Within AM05, Cd2ZnTe3 in I-4m2 is found to have a volume of 32.5 Å³ per atom. Within EAM (force field), δ-Al3Ni2 (uniaxially strained by -0.8% along [0001]) is found to have a volume of 15.7 Å³ per atom. Within PET-OMAD-S (machine-learned potential), YSc2Ga3N6 in C2/m is found to have a volume of 11.2 Å³ per atom. In experiments on LiGaO2 (Pna21), the volume is 10.75 Å³/atom (diffraction). alpha-LiGaO2 was studied in MACE-MPA-0 (machine-learned potential), where its volume equals 9.1 Å³ per atom. Within rev-vdW-DF2, Ge2SSe in P21/m (+0.75% uniaxial strain along [010]) is found to have a volume of 22.2 Å³ per atom. Within PBEsol, Ag2PbHfS4 in C2/m is found to have a volume of 22.0 Å³ per atom. Re3Co3Pt2 in Amm2 was studied in PET-OMat-S (machine-learned potential), where its volume equals 13.7 Å³ per atom. Experimentally, CuO2 (Fmmm) at ambient pressure has a volume of 18.93 Å³/atom (diffraction). CuO2 in Cmcm (under 5 GPa) was studied in LDA, where its volume equals 8.5 Å³ per atom. Hg2SeTe in P3m1 (+2% uniaxial strain along [11-20]) was studied in PBEsol, where its volume equals 31.8 Å³ per atom. SrAl2TiO6 in R32 was studied in rigid-ion Morse (force field), where its volume equals 10.6 Å³ per atom. TiMoN2 in P-6m2 was studied in PBE, where its volume equals 9.8 Å³ per atom. Within PBE, Co2NCl in P3m1 (remark: doubtful) is found to have a volume of 13.1 Å³ per atom. PtNiGeSi in Pmn21 (+0.75% (100) biaxial strain) was studied in PBEsol, where its volume equals 14.2 Å³ per atom. TiWO5 in Pmn21 (+0.8% (001) biaxial strain) was studied in PET-OMat-S (machine-learned potential), where its volume equals 13.7 Å³ per atom. Within r2SCAN, CuAu-I ordered InGaAs2 in P-4m2 is found to have a volume of 25.5 Å³ per atom. Ni2GeSi in Pmm2 (uniaxially strained by +1% along [100]) was studied in PBE, where its volume equals 12.6 Å³ per atom.